Calculated properties

trigonal RhCo2Ni [P3m1]
functional: PBE
cell volume per atom: 11.9 A^3/atom

monoclinic CdMnTe2 [Cm], shear strain of +2.25% between the [100] and [010] directions
functional: HSEsol
remark: doubtful: the step to a band edge, which was taken from another method's bands, may not hold here
calculated VBM–CBM gap: 2.08 eV
measured: unstrained CdMnTe2 (alloy, F-43m): band gap 2.2 eV (293 K, optical absorption edge)

monoclinic Al2PAs [Pm]
functional: PBEsol
energy relative to the ordered Cm structure: 2.276 meV/atom

rhombohedral W4CoNi [R-3m]
functional: EAM (force field)
remark: doubtful: it relaxed to a cell whose proportions differ from the given one's by over 8%
cell volume per atom: 17.0 A^3/atom